Simulation summary

Task: estimate the r2SCAN+D3(BJ) result for a neutral Au-on-K antisite defect (site 3 of 3) in RbK3Au2P2 [Pm, No. 6] (32-atom cell).
Answer: calculated max. energy gap near EF 0.520 eV and calculated energy separation between the highest filled and lowest empty states 0.520 eV

Q: What does HSE06 hybrid DFT give for the (11-20) surface plane of Ti4InSiC2 [P-6m2, No. 187] (7.7 Å film)?
A: The work function is 3.3 eV.

Task: estimate the r2SCAN meta-GGA result for neutral interstitial Sb in RbSbTe2 [R3m, No. 160] (28-atom cell).
Answer: calculated energy separation between the highest filled and lowest empty states 0.000 eV

Q: What does HSE06 hybrid DFT give for Al substituting for Ti in TiS2 [I41/amd] (1 in 8)?
A: The calculated energy separation between the highest filled and lowest empty states is 0.000 eV.

Task: estimate the MACE-MPA-0 (machine-learned potential) result for Sc4Pt2AuAg [R-3m] (remark: without LO-TO splitting).
Answer: highest optical phonon frequency at Γ 191 cm^-1

Q: What does HSE06 hybrid DFT give for Mn substituting for Co (site 1 of 3) in Hf2Co5B4 [Fmmm] (1 in 15)?
A: The N(E) within ~0.4 eV of EF is 0.247 states/eV per atom.

Task: estimate the DFT-LDA result for a Sb-on-Zr substitution in monoclinic ZrO2 (1 in 16).
Answer: total spin magnetic moment of the cell 0.998 Bohr magnetons and max. atomic spin moment ms 0.267 Bohr magnetons

Task: estimate the HSE06 hybrid DFT result for a neutral Sn-on-Au antisite defect (next to 5 In and 3 Sb) in Au4In3Sn3Sb2 [Cm, No. 8] (36-atom cell).
Answer: N(E) within ~0.4 eV of EF 0.359 states/eV per atom

Q: What does DFT (PBEsol) give for NiCo2O4 [I4_1/amd, No. 141]?
A: The a is 5.635 angstrom and the length of lattice vector c is 7.971 angstrom.

Task: estimate the HISS+SOC result for the (010) surface of AgTeI [C2/m] (10.5 Å film).
Answer: work function 5.9 eV

Q: What does HISS give for ThSi2-type YSi2?
A: The N(E) within ~0.2 eV of EF is 0.359 states/eV per atom.

Task: estimate the r2SCAN+SOC result for SrCa3Ag4 [Pmm2].
Answer: N(E) within ~0.4 eV of EF 0.533 states/eV per atom

Task: estimate the DFT-LDA result for a neutral Bi-on-S antisite defect in a sheet of Bi2S2Se (35-atom cell) (remark: doubtful).
Answer: total spin magnetic moment of the cell 0.290 Bohr magnetons and max. atomic spin moment ms 0.037 Bohr magnetons

Task: estimate the DFT (PBEsol) result for the (11-20) surface plane of La2FeSnO6 [R-3, No. 148] (5.8 Å film) (remark: not the ground state).
Answer: surface energy 0.8 J/m²

Q: What does mBEEF give for the (100) surface plane of ZrIrAs [Imm2, No. 44] (8.3 Å film)?
A: The calculated band gap Eg is 0.0 eV.

Task: estimate the HSE06 hybrid DFT result for the (11-20) surface plane of Co3Cu [R-3m, No. 166] (4.9 Å film) (remark: doubtful: it includes the strain energy of another functional's geometry).
Answer: surface energy 1.9 J/m²

Q: What does DD-r2SCANH give for a neutral P monovacancy in Rb2NaP [P6_3/mmc, No. 194] (32-atom cell) (remark: doubtful)?
A: The calculated max. energy gap near EF is 0.532 eV, the calculated energy separation between the highest filled and lowest empty states is 0.000 eV, the total spin magnetic moment of the cell is 0.500 Bohr magnetons and the max. atomic spin moment ms is 0.009 Bohr magnetons.

Q: What does SevenNet-l3i5 (machine-learned potential) give for NbPtAu [Cmcm, No. 63]?
A: The incompressibility is 196 GPa.

Measurements on UAuSn (alloy, P63/mmc) find an ordered moment of 1.1 μB (for U, neutron powder diffraction).
Task: estimate the DFT (PBEsol) result for UAuSn [P63/mmc].
Answer: N(E) within ~0.2 eV of EF 1.364 states/eV per atom, spin polarization near the Fermi level 39.81 % and max. atomic spin moment ms 2.248 Bohr magnetons

Q: What does optB86b-vdW give for a neutral Li interstitial in SrBi2O6 [P63/mcm] (36-atom cell, from the pure elements) (remark: doubtful: it includes the strain energy of another functional's geometry)?
A: The formation energy is -2.8 eV.

Q: What does r2SCAN meta-GGA give for the (100) surface plane of Rb2CaCl2I2 [I4/mmm, No. 139] (5.3 Å film)?
A: The E_vac − E_CBM is 1.3 eV.

Q: What does r2SCAN meta-GGA give for the (10-10) surface plane of NaN3 [R-3m, No. 166] (6.3 Å film)?
A: The surface energy is 0.4 J/m².

Q: What does r2SCAN meta-GGA give for the (0001) surface plane of Hf2Se [P6_3/mmc, No. 194] (12.2 Å film)?
A: The surface energy is 2.7 J/m².

Q: What does r2SCAN meta-GGA give for a B-on-Ge substitution in Zn2GeO4 [I4_1/amd, No. 141] (1 in 4)?
A: The ΔE_sub is 1.7 eV.

Task: estimate the HSE06 hybrid DFT result for the (11-20) surface of Ge6SiC [R3m] (5.7 Å film).
Answer: N(E) within ~0.2 eV of EF 0.227 states/eV per atom

Q: What does DFT (PBEsol) give for In6Te2SeS12 [I4/m, No. 87]?
A: The energy of mixing ΔE_mix (reference states: In2TeS4 and In2SeS4, both in space group I4/m) is 2.632 meV per atom and the hole conductivity effective mass (directional harmonic mean) is 1.363 m₀.

Task: estimate the AM05 result for neutral interstitial Cu in CaLaCuTe3 [Cmcm, No. 63] (36-atom cell, from the pure elements) (remark: doubtful: it includes the strain energy of another functional's geometry).
Answer: formation energy 1.3 eV

Q: What does DFT-LDA give for SnPtO4 [Cmmm, No. 65] (remark: doubtful: it includes the strain energy of another functional's geometry)?
A: The E_form is -1.4 eV per atom.

Q: What does MACE-MPA-0 (machine-learned potential) give for InAuNiSn [C2/m, No. 12] (remark: without LO-TO splitting)?
A: The highest optical phonon frequency at Γ is 198 cm^-1.

Q: What does r2SCAN meta-GGA give for the (11-20) surface plane of InGaAl3P5 [R3m, No. 160] (3.9 Å film)?
A: The E_vac − E_CBM is 3.6 eV.

Experiment gives Co (P63/mmc) a saturation moment per atom of 1.7 μB (bulk).
Q: What does PBEsol+SOC give for Co [P6/mmm]?
A: The net spin moment is 1.6 μB/atom.

Experimentally, Mn3WO6 (R3) has an ordered moment of 4.4 μB (Ni3TeO6-type, for Mn, 5 K, neutron powder diffraction).
Q: What does DD-RSH-CAM give for Mn3WO6 [R3, No. 146]?
A: The calculated max. energy gap near EF is 4.128 eV, the calculated energy separation between the highest filled and lowest empty states is 4.128 eV and the max. atomic spin moment ms is 4.488 Bohr magnetons.